Simulation summary

GFN1-xTB (tight binding) predicts that tetragonal Ga$_{3}$P$_{2}$As (space group I-4m2, tetragonal) has a volume per atom of 23.0 Å³/atom.
MACE-MPA-0 (machine-learned potential) gives tetragonal ordered Hf$_{0.25}$Zr$_{0.75}$Se$_{2}$ (space group I-42m, tetragonal) a volume per atom of 24.6 Å³/atom.
DFT (PBEsol) gives Ge5C3 (space group P3m1) (at 12 GPa) a volume per atom of 12.4 Å³/atom.
PET-MAD-S 1.6 (machine-learned potential) gives rhombohedral Ca$_{2}$F$_{3}$Cl (space group R3m, rhombohedral) (at 2 GPa) a volume per atom of 16.2 Å³/atom.
AM05 predicts that face-centered cubic Ni has a volume per atom of 10.3 Å³/atom. As measured, Ni (Fm-3m) has a volume of 10.94 Å³/atom (diffraction).
Tersoff (force field) predicts that wurtzite ZnO (space group P6$_{3}$mc, hexagonal) (-0.75% biaxial strain in the (0001) plane) has a volume per atom of 11.7 Å³/atom. As measured, unstrained ZnO (P63mc) has a volume of 11.90 Å³/atom (298 K, diffraction).
revPBE predicts that HfZrAs4 (space group Pmn21) (+1.5% biaxial strain in the (100) plane) has a volume per atom of 20.2 Å³/atom.
DFT-LDA predicts that Sb4N3F3 (space group C2/m) (at 3 GPa) has a volume per atom of 14.4 Å³/atom.
DFT (PBE) predicts that Ga2Al2As3Bi (space group Pm) (-1.5% biaxial strain in the (001) plane) has a volume per atom of 25.4 Å³/atom.
MACE-MPA-0 (machine-learned potential) predicts that BaNbAsO6 (space group P312) has a volume per atom of 15.4 Å³/atom.
PET-OMat-S (machine-learned potential) gives YInAl2N4 (space group Pmmm) a volume per atom of 11.6 Å³/atom.
DFT (PBEsol) gives cubic CdCu (space group Pm-3m, cubic) (+1% biaxial strain in the (001) plane) a volume per atom of 15.4 Å³/atom.